Calculated properties

GGA-PBEsol run on fcc cobalt metal finished: elastic constant C12 = 196.1 GPa, elastic constant C44 = 163.2 GPa, largest spin moment on one atom = 1.630 μB, Poisson's ratio (Hill average) = 0.295, longitudinal speed of sound in a polycrystal = 6.469 km/s, transverse speed of sound in a polycrystal = 3.489 km/s [expt.: C12 = 160 GPa (298 K), C44 = 92 GPa (298 K), Poisson's ratio = 0.337 (β (fcc), 298 K); Co (P63/mmc): longitudinal speed of sound = 5.73 km/s (298 K), transverse speed of sound = 3.04 km/s; Co (cubic close-packed (fcc), nanocrystalline, Fm-3m): ordered moment = 1.8 μB (film, 21.6 nm, for Co, 300 K, SQUID magnetometry)]
r²SCAN run on cubic nickel (space group Fm-3m) finished: elastic constant C12 = 175.7 GPa, elastic constant C44 = 148.2 GPa, largest spin moment on one atom = 0.822 μB, Poisson's ratio (Hill average) = 0.288, longitudinal speed of sound in a polycrystal = 6.319 km/s, transverse speed of sound in a polycrystal = 3.447 km/s [expt.: C12 = 154.9 GPa (fcc, 298 K), C44 = 124.7 GPa (cubic, single crystal, 298 K), ordered moment = 0.6 μB (for Ni, reduced to saturation at 0 K), Poisson's ratio = 0.31 (polycrystal, 295 K), longitudinal speed of sound = 5.79 km/s (polycrystal), transverse speed of sound = 2.96 km/s (293 K, isotropic solid)]
GGA-PBE run on bcc elemental iron (space group Im-3m) finished: elastic constant C12 = 148.5 GPa, elastic constant C44 = 97.63 GPa, largest spin moment on one atom = 2.201 μB [expt.: C12 = 141 GPa (α, bcc, single crystal, 298 K), C44 = 117 GPa (single crystal, 298 K), ordered moment = 2.2 μB (bcc, for Fe, 0 K, neutron diffraction)]